Crystal & Symmetry & System & expt. & Method & Remark & Result \\
\hline
Mn$_{2}$AlB$_{2}$ MAB phase & - & biaxially strained by -2.4% in the (100) plane & unstrained Mn2AlB2 (Cmmm): ordered moment = 0.71 μB (for Mn, at 1.6 K, by neutron diffraction) & DFT (r2SCAN) & - & density of states within about 0.2 eV of the Fermi level 0.324 states/eV per atom; spin polarisation near the Fermi level 27.30 %; largest spin moment on one atom 0.428 μB \\
La3Cu2Li4 & C2/m & - & - & DFT (r2SCAN) & - & density 4.234 g/cm³; mean distance to the nearest neighbour 2.815 Å; lattice constant a 14.39 Å; lattice constant b 3.878 Å; lattice constant c 9.907 Å; β of the conventional cell 125.8 ° \\
Ag6CdGa & P4/mmm & - & - & DFT-PBEsol & - & volume 16.8 Å³/atom \\
HgMg3Se2Te2 & R3m & - & - & MACE-MPA-0 (machine-learned potential) & - & energy of formation -0.84 eV/atom \\
Pd$_{2}$NiSn & No. 123 & - & - & TM & - & energy of formation -0.45 eV/atom \\
ZrTi2Mo & P4/mmm & - & - & PET-MAD-S 1.6 (machine-learned potential) & - & bulk modulus 111 GPa \\
Al$_{6}$N$_{5}$As & No. 146 & - & - & AM05 & - & hole mass (harmonic mean over directions) 0.783 m_e \\
PuSi$_{3}$ & No. 221 & - & - & HISS & not the ground state; doubtful & lowest optical phonon at the zone centre (negative if imaginary) -60.83 cm⁻¹ \\
V$_{4}$C$_{2}$InSn & No. 187 & - & - & DFT-PBEsol & doubtful: the average over energy may be far from the value at the Fermi level itself, and can even change the other way & density of states within about 0.2 eV of the Fermi level 0.714 states/eV per atom \\
Sb$_{3}$Ga$_{3}$N$_{5}$As & No. 156 & - & - & DFT (r2SCAN) & - & calculated band gap 0.00 eV \\
He & No. 229 & under 1.5 GPa & - & HSE06+D3 & doubtful: two programs disagree under rVV10 & volume 10.1 Å³/atom \\
In$_{4}$AlSb$_{2}$As$_{3}$ & No. 160 & - & - & DFT (LDA) & - & energy of formation -0.17 eV/atom \\
YInTi2O7 & Imma & - & - & HSEsol & - & calculated band gap 2.84 eV \\
In3BP2As2 & Cmm2 & - & - & PET-OMat-S (machine-learned potential) & - & energy of formation -0.05 eV/atom \\
NaNbO$_{2}$ & No. 187 & - & - & DFT (r2SCAN) & - & hole mass (harmonic mean over directions) 0.739 m_e \\
MoCoIrGe & No. 216 & - & - & OFR2 & - & calculated band gap 0.00 eV \\
BaMnWO6 & P312 & - & - & DFT-PBEsol & - & calculated band gap 1.53 eV \\
U$_{2}$RhTl$_{8}$ & No. 123 & - & - & OFR2 & doubtful: it includes the strain energy of another functional's geometry & energy of formation 0.30 eV/atom \\
TaTiIr10 & Pmmm & -2% biaxial strain in the (001) plane & - & DFT-PBEsol & - & volume 14.0 Å³/atom \\
Co$_{3}$PtN & No. 115 & - & - & mBEEF & not the ground state & density of states within about 0.4 eV of the Fermi level 0.969 states/eV per atom; largest spin moment on one atom 1.533 μB \\
HfTiCo2B6 & #12 & 2.5 GPa & - & DFT-PBEsol & - & volume 8.5 Å³/atom \\
LaPdAl & No. 187 & - & - & rev-vdW-DF2 & - & volume 23.3 Å³/atom \\
In2ZrSe3 & P21/m & - & - & r2SCAN+rVV10 & - & energy of formation -0.96 eV/atom \\
C$_{2}$H$_{9}$N$_{4}$O$_{4}$Bi & No. 9 & - & - & RS-DDH & - & calculated smallest direct gap 6.273 eV \\
Tl$_{2}$O$_{6}$BrCl & No. 160 & - & - & DFT-PBEsol & - & calculated smallest direct gap 4.105 eV \\
Ga$_{3}$AlNP$_{3}$ & No. 38 & - & - & MN12-SX & - & calculated band gap 0.37 eV \\
Ta$_{2}$MoO$_{8}$ & No. 35 & biaxially strained by +1.6% in the (100) plane & - & DFT-PBEsol & - & calculated band gap 1.31 eV \\
InAl2As3 & Imm2 & +2% uniaxial strain along [001] & - & GW (G₀W₀@PBE) & - & calculated smallest direct gap 1.810 eV \\
Nb$_{2}$AuAl$_{3}$ & No. 166 & using the Nb$_{2}$NiAl$_{3}$ cell parameters & - & MACE-MPA-0 (machine-learned potential) & - & elastic constant C44 111.7 GPa; Poisson's ratio (Hill average) 0.298; longitudinal speed of sound in a polycrystal 6.895 km/s; transverse speed of sound in a polycrystal 3.701 km/s; elastic Debye temperature 498.1 K \\
Zn3SSeTe & Imm2 & - & - & BLYP+D3(BJ) & - & volume 23.8 Å³/atom \\
RbKSe5 & Cm & - & - & DFT-PBEsol & - & volume 28.7 Å³/atom \\
MnS & No. 136 & under 2.5 GPa & MnS (F-43m) at ambient pressure: volume = 21.95 Å³/atom (diffraction) & DFT-PBEsol & - & volume 18.9 Å³/atom \\